Calculated properties

InSn in Pmmn was studied in PBEsol, where its D(E) averaged from about 0.2 eV below to about 0.2 eV above EF equals 0.467 states/eV per atom, its Drude plasma energy ħω_p averaged over directions equals 9.424 eV and its directionally averaged resistivity–mean free path product equals 7.551 10⁻¹⁶ Ω m².
3R-MoSe2 in R3m was studied in r²SCAN+D3(BJ), where its mean atomic volume equals 20.5 A^3/atom.
In experiments on CsPbBr3 (Pnma), the volume is 39.66 Å³/atom (293 K, diffraction). orthorhombic CsPbBr3 in Pnma was studied in r²SCAN, where its mean atomic volume equals 38.5 A^3/atom.
ordered NiGa0.5Al0.5 in P63/mmc was studied in HSE06 (remark: doubtful: it includes the strain energy of another functional's geometry), where its heat of formation equals -0.51 eV/atom.
Within vdW-DF-cx, Co4Ni2AlIn5 in I4/mmm is found to have a mean atomic volume of 14.5 A^3/atom.
ZrPtGa5 in P4/mmm was studied in PET-OMat-S (machine-learned potential) (remark: without LO-TO splitting), where its highest phonon wavenumber at q = 0 (without LO–TO splitting) equals 219 cm^-1.
Within HSE06, Ge2As2S2Te3 in R3m is found to have a computed minimum direct energy gap of 0.452 eV.
Within PET-OMAD-S (machine-learned potential), ordered CuIn0.5Ga0.5S2 in I-4 (+1.5% axial strain in the [110] direction) is found to have a lowest ω_opt(Γ) (< 0 if imaginary) of 67.60 cm^-1.
Within LDA, germanium disulphide in P42/nmc ([100], [001] shear strain component = +2.4%) is found to have a strain-induced change in total energy of 0.442 meV/atom and a τ_shear of 0.289 GPa.
Na5CuSbAs in R3m was studied in r²SCAN+D3(BJ)+SOC, where its electron effective mass equals 0.54 m_e.
Within PBEsol, Nb3CrC4 in Pm-3m is found to have a heat of formation of -0.39 eV/atom.
Within PBEsol on HSE06 bands + SOC, RbNaLi2Se2 in P4mm is found to have an orientation-averaged electron mobility at room temperature of 69.19 cm²/Vs, a basal-plane electron mobility at room temperature of 70.86 cm²/Vs and a c-axis component of the electron mobility tensor at room temperature of 65.87 cm²/Vs.
Within r²SCAN, CsKAuP in P21/m is found to have a mean atomic volume of 31.8 A^3/atom.
Zr4RuCu in Cmmm was studied in PBEsol, where its lowest ω_opt(Γ) (< 0 if imaginary) equals 94.62 cm^-1.
Within r²SCAN, Ta2V5 in I4/mmm is found to have a D(E) averaged from about 0.2 eV below to about 0.2 eV above EF of 1.477 states/eV per atom.
Zr4AuGa in I422 was studied in SG4, where its D(E) averaged from about 0.4 eV below to about 0.4 eV above EF equals 1.144 states/eV per atom.
Within HSE06, Ti5Al2 in C2/m is found to have a computed band gap Eg of 0.00 eV.
GaBP2 in Cm was studied in PET-OMAD-S (machine-learned potential), where its heat of formation equals -0.21 eV/atom.
Experiment gives Sb2S3 (Pnma) a volume of 24.22 Å³/atom (128 K, diffraction). Within PBEsol, Sb2S3 in P21/m is found to have a mean atomic volume of 24.4 A^3/atom.
Within HSEsol, chalcopyrite lithium aluminum ditelluride is found to have a computed minimum direct energy gap of 3.028 eV.
Within r²SCAN, LuSc3N4 in P4/mmm is found to have a bulk elastic modulus of 203 GPa.
Mo3Ru in Immm was studied in r²SCAN, where its lowest ω_opt(Γ) (< 0 if imaginary) equals 89.07 cm^-1.
Within PET-OMat-S (machine-learned potential), Pd2NiGa in P4/mmm is found to have a heat of formation of -0.39 eV/atom.
Within PBEsol, InAl2BN4 in P-42m (under 5 GPa pressure) (remark: without LO-TO splitting) is found to have a highest phonon wavenumber at q = 0 (without LO–TO splitting) of 749 cm^-1.
Ni2Ag3 in R-3m (at the lattice parameters of Pt2Ag3) was studied in PET-OMat-S (machine-learned potential) (remark: without LO-TO splitting), where its highest phonon wavenumber at q = 0 (without LO–TO splitting) equals 171 cm^-1.
BeMg2ZnSeTe3 in Amm2 was studied in PET-MAD-S 1.6 (machine-learned potential), where its heat of formation equals -0.85 eV/atom.
Within LDA, palladium diarsenide in Pa-3 is found to have a D(E) averaged from about 0.4 eV below to about 0.4 eV above EF of 0.212 states/eV per atom.
Within PBEsol, ordered Zn0.8Cd0.2S0.4Te0.6 in Cm is found to have a bulk elastic modulus of 56 GPa.
LiTiPtIn in F-43m was studied in MACE-MPA-0 (machine-learned potential), where its lowest ω_opt(Γ) (< 0 if imaginary) equals 156.7 cm^-1.
Within PBEsol, ordered Mg0.8Zn0.2Se in R3m is found to have a lowest ω_opt(Γ) (< 0 if imaginary) of 30.84 cm^-1.
Within r²SCAN+rVV10, SrPbCu2O2Se2 in P3m1 is found to have a volumetric mass density of 6.540 g cm⁻³, a mean nearest-neighbor separation of 2.149 Å, an a-axis lattice constant of 3.899 Å, a lattice constant c of 11.80 Å and an average Se-site bond length (3 nearest neighbors) of 2.379 Å.
Within PET-OMat-S (machine-learned potential), TiNbNi2Zn2 in P-3m1 is found to have a mean atomic volume of 13.8 A^3/atom.